{"formula": "Mn₂MgO₈", "sg": "P3̄m1", "xc": "r2SCAN+rVV10", "remark": "has imaginary modes; without LO-TO splitting", "ω_max(Γ) [cm⁻¹]": 1035}
{"formula": "orthorhombic SnLi₄S₄", "xc": "r2SCAN", "remark": "without LO-TO splitting", "ω_max(Γ) [cm⁻¹]": 469}
{"formula": "Y2O2Se", "sg": "P63/mmc", "xc": "r2SCAN", "remark": "without LO-TO splitting", "ω_max(Γ) [cm⁻¹]": 568}
{"formula": "ScSe₂", "sg": "P1̄", "xc": "r2SCAN+rVV10", "remark": "without LO-TO splitting", "ω_max(Γ) [cm⁻¹]": 305}
{"formula": "GdRbSe₂", "sg": "R3̄m", "xc": "r2SCAN+rVV10", "remark": "without LO-TO splitting", "ω_max(Γ) [cm⁻¹]": 174}
{"formula": "spinel Zr₂CuS₄", "xc": "r2SCAN", "remark": "without LO-TO splitting", "ω_max(Γ) [cm⁻¹]": 376}
{"formula": "FeCuYBaO₅", "sg": "P4mm", "xc": "r2SCAN+U", "remark": "without LO-TO splitting", "ω_max(Γ) [cm⁻¹]": 630, "experiment": "FeCuYBaO5 (alloy, P4/mmm): highest zone-centre phonon = 675 cm⁻¹ (300 K, Raman)"}
{"formula": "MnBi₆Te₁₀", "sg": "R3̄m", "xc": "r2SCAN+rVV10", "remark": "without LO-TO splitting", "ω_max(Γ) [cm⁻¹]": 155}
{"formula": "Nb4Co2N", "sg": "Fd-3m", "xc": "r2SCAN", "remark": "without LO-TO splitting", "ω_max(Γ) [cm⁻¹]": 563}
{"formula": "W₂Rb₃Cl₉", "sg": "P6₃/mmc", "xc": "r2SCAN+U+rVV10", "remark": "without LO-TO splitting", "ω_max(Γ) [cm⁻¹]": 337}
{"formula": "PdCuBaF₆", "sg": "C2", "xc": "r2SCAN", "remark": "has imaginary modes; without LO-TO splitting", "ω_max(Γ) [cm⁻¹]": 446}
{"formula": "Cd(C₂H₆OS)₂(SCN)₂", "sg": "P1̄", "xc": "r2SCAN+rVV10", "remark": "without LO-TO splitting", "ω_max(Γ) [cm⁻¹]": 3154}
{"formula": "half-Heusler IrTiSb", "sg": "F4̄3m", "xc": "r2SCAN", "remark": "without LO-TO splitting", "ω_max(Γ) [cm⁻¹]": 229}
{"formula": "TiSe5", "sg": "Cmcm", "xc": "r2SCAN+rVV10", "remark": "without LO-TO splitting", "ω_max(Γ) [cm⁻¹]": 346}
{"formula": "2-MnP₄", "xc": "r2SCAN", "remark": "without LO-TO splitting", "ω_max(Γ) [cm⁻¹]": 537}
{"formula": "K₃SnHF₈", "sg": "C2/c", "xc": "r2SCAN", "remark": "has imaginary modes; without LO-TO splitting", "ω_max(Γ) [cm⁻¹]": 1553}